Simulation summary

C1b MnNiSb by optB86b-vdW -> formation enthalpy -0.17 eV atom⁻¹
La<sub>10</sub>OSe<sub>14</sub> (#142) by r²SCAN+D4 -> mean atomic volume 26.8 Å^3/atom [experimental value: volume 26.70 Å³/atom (293 K, diffraction)]
half-Heusler YPtSb, on the r2SCAN structure by r²SCAN0 -> calculated energy gap 1.51 eV [experimental value: band gap 0.16 eV (high-temperature resistivity)]
CsBi<sub>3</sub>Se<sub>5</sub> (#62) by PBE -> calculated smallest direct gap 1.09 eV
Bi<sub>4</sub>Ge<sub>3</sub>O<sub>12</sub> (#220) by HSE06, corrected for spin-orbit coupling -> calculated energy gap 4.55 eV [experimental value: band gap 4.1 eV (eulytite, 298 K, approximate)]
L12 FeNi3 (Pm-3m) by OFR2 -> formation enthalpy -0.09 eV atom⁻¹
spinel ZnMn<sub>2</sub>O<sub>4</sub> by AM05 (remark: without LO-TO splitting) -> highest Γ-point phonon frequency 652 1/cm [experimental value: highest zone-centre phonon 679 cm⁻¹ (tetragonal spinel, ceramic, 300 K, micro-Raman scattering)]
Bi2Hg3S2Cl8 (C2/m) by BLYP -> mean atomic volume 31.1 Å^3/atom [experimental value: volume 26.40 Å³/atom (293 K, diffraction)]